At the HSE06+D3(BJ) level, SbNTe (P21/c, no. 14) (under biaxial strain of +2% in the (001) plane) shows a volume of 33 Å³/atom.
According to DFT-LDA, zincblende GaN (at 4 GPa) has a volume of 11 Å³/atom. When GaN (P63mc) at ambient pressure is measured, the volume is 11.52 Å³/atom (diffraction).
At the MACE-MPA-0 (machine-learned potential) level, CdGa4P4Se (R3m, no. 160) (uniaxially strained by -0.5% along [0001]) shows a volume of 22 Å³/atom.
According to MACE-MPA-0 (machine-learned potential), Tl2BaSn2Te4 (C2/m) (+3% uniaxial strain along [010]) has a volume of 39 Å³/atom.